Calculated properties

Formula	Space group	Case	measured	Functional	Remark	Result
VCr3Ir4	I4/mmm	-	-	r2SCAN meta-GGA	-	field gradient Vzz (Ir) 10.2 ×10²¹ V/m²; field gradient's asymmetry (Ir) 0.13
TcOs	P-6m2	-	-	r2SCAN meta-GGA	-	quadrupole coupling size (Os) 105 MHz; highest NQR line (Os) 52.3 MHz
BaAlSi5O2N7	P1	-	-	r2SCAN meta-GGA	-	rms displacement along one axis at 298 K (Ba) 0.113 Å; rms displacement along one axis at 298 K (Al) 0.059 Å; rms displacement along one axis at 298 K (Si) 0.055 Å; rms displacement along one axis at 298 K (O) 0.083 Å; rms displacement along one axis at 298 K (N) 0.072 Å
CeHTe	P6_3/mmc	-	-	r2SCAN meta-GGA	-	magnetisation 0.17 T
CoRh2Pd	R3m	-	-	r²SCAN + SOC	-	magnetic anisotropy constant 0.55 MJ/m³; magnetic anisotropy energy 0.19 meV per magnetic atom
β-Ga2O3 (100) contacted by In	-	-	-	r²SCAN with HSE06 band edges	this method failed its lab check	electron barrier 0.25 eV
AgCuCdGeSe4	I-4	-	-	r²SCAN+rVV10	-	rms displacement along one axis at 0 K (Ag) 0.056 Å; rms displacement along one axis at 0 K (Cu) 0.056 Å; rms displacement along one axis at 0 K (Cd) 0.049 Å; rms displacement along one axis at 0 K (Ge) 0.042 Å; rms displacement along one axis at 0 K (Se) 0.046 Å
Ag2Te2O7	Imma	-	-	GW (G₀W₀@HSE06)	-	calculated least direct gap 1.46 eV
Y2Au6Zn	P-3m1	197Au Mössbauer spectrum	-	r2SCAN meta-GGA	-	quadrupole splitting (Au) -0.86 mm/s; field gradient Vzz (Au) -8.06 ×10²¹ V/m²; field gradient's asymmetry (Au) 0.14
Mg4Au2Ga5	P2/m	-	-	r2SCAN meta-GGA	-	field gradient Vzz (Au) 22.8 ×10²¹ V/m²; field gradient's asymmetry (Au) 0.19; quadrupole coupling size (Au) 301 MHz; highest NQR line (Au) 152 MHz
La2Mn3IrSi4	P-4m2	-	-	r2SCAN meta-GGA	-	quadrupole coupling size (Ir) 78.3 MHz; highest NQR line (Ir) 39.1 MHz
NbMnPt6	P4/mmm	-	-	r²SCAN + SOC	-	orbital moments (spins along c, Mn) 0.026 μB; orbital moments (spins along [110], Nb) 0.009 μB; orbital moments (spins along [110], Mn) 0.025 μB
Sc3OsAl3Si2	P-62m	-	-	r2SCAN meta-GGA	-	field gradient Vzz (Os) -1.07 ×10²¹ V/m²; field gradient's asymmetry (Os) 0.00
FeCo3	Imma	-	-	r²SCAN + SOC	-	magnetic anisotropy constant 0.14 MJ/m³; magnetic anisotropy energy 0.0098 meV per magnetic atom; magnetic anisotropy field 0.16 T; magnetic hardness parameter 0.19; bound on the energy product 262 kJ/m³
FeRh5Cu2	I4/mmm	-	-	r²SCAN + SOC	-	magnetic anisotropy constant 0.23 MJ/m³; magnetic anisotropy energy 0.15 meV per magnetic atom
perovskite KMgF3	Pm-3m	interstitial K, in the growth that favours it most	-	r²SCAN with HSE06 band edges	further charges may be stable	formation energy with Fermi level at valence band top (charge +1) -2.89 eV
C7H7NO6Sr	P-1	Cl_O, site 2i at 0.35 0.85 0.47, in equilibrium with the phases into which the crystal would decompose	-	r²SCAN+rVV10 with HSE06 band edges	-	formation energy with Fermi level in mid gap 1.75 eV
IrPtGe2	Pmn21	-	-	r2SCAN meta-GGA	-	field gradient Vzz (Ir) 11.1 ×10²¹ V/m²; field gradient's asymmetry (Ir) 0.34; quadrupole coupling size (Ir) 219 MHz; highest NQR line (Ir) 112 MHz; field gradient Vzz (Pt) 15.1 ×10²¹ V/m²; field gradient's asymmetry (Pt) 0.58
Li6OsN4	P42/nmc	189Os Mössbauer spectrum	-	r2SCAN meta-GGA	-	quadrupole coupling (Os) 20.35 mm/s; field gradient Vzz (Os) 28.6 ×10²¹ V/m²; field gradient's asymmetry (Os) 0.00
SrCaMn2O6	I-42m	-	-	r²SCAN + SOC	-	magnetic anisotropy constant 0.0090 MJ/m³; magnetic anisotropy energy 0.0030 meV per magnetic atom
CrGeOS	P1	-	-	r2SCAN meta-GGA	-	electron effective mass 0.92 electron masses
Rb2CuHgBr6	P2_1/c	-	-	r²SCAN+U+rVV10	-	field gradient Vzz (Hg) -40.0 ×10²¹ V/m²; field gradient's asymmetry (Hg) 0.09; quadrupole coupling size (Hg) 375 MHz; highest NQR line (Hg) 188 MHz
Mn4P6N12S	I-43m	at 300 K	-	r2SCAN meta-GGA	-	frequency below which heat is carried (50%) 61 cm-1; frequency below which heat is carried (90%) 142 cm-1
α-Li2IrO3	C2/m	-	band gap 0.34 eV (optical conductivity onset)	r²SCAN+D4	-	calculated least direct gap 0.56 eV